Computed values

- SrGe2Te3 (P-3m1, trigonal): PET-OMat-S (machine-learned potential) G_VRH 26.34 GPa, VRH Young's modulus 65.61 GPa, C11 74.95 GPa, C12 18.70 GPa, C13 32.79 GPa, C33 69.18 GPa
- MgScAlHfO6 (R3, rhombohedral), using the MgAlGaHfO6 cell parameters: PBEsol G_VRH 98.75 GPa, VRH Young's modulus 259.1 GPa, C11 399.5 GPa, C12 194.7 GPa, C13 154.7 GPa
- CuNi2AuIn2 (Cmmm, orthorhombic): PET-OMat-S (machine-learned potential) G_VRH 32.65 GPa, VRH Young's modulus 87.86 GPa, Poisson's ratio from the Hill-averaged bulk and shear moduli 0.345, v_L (polycrystal) 3.816 km s⁻¹, polycrystalline transverse sound velocity 1.854 km s⁻¹, Debye temperature derived from elastic moduli 238.0 K
- copper indium selenide (CuInSe2) (Ima2, orthorhombic), atomic ordering with Ima2 symmetry: PET-OMat-S (machine-learned potential) G_VRH 20.14 GPa, VRH Young's modulus 53.47 GPa, highest Γ-point phonon frequency of the simulation cell 211.4 cm-1, relative energy vs. P-4m2 ordering 24.49 meV per atom, Poisson's ratio from the Hill-averaged bulk and shear moduli 0.327, v_L (polycrystal) 3.773 km s⁻¹; vs lab value: CuInSe2 (I-42d): shear modulus = 21.81 GPa (polycrystal, 295 K, from pulse-echo speeds of sound), Poisson's ratio = 0.35 (polycrystal, 295 K, from pulse-echo speeds of sound); CuInSe2 (chalcopyrite, I-42d): Young's modulus = 68.8 GPa (ultrasound); CuInSe2 (diamond-like, I-42d): longitudinal speed of sound = 3.77 km/s (literature experiment)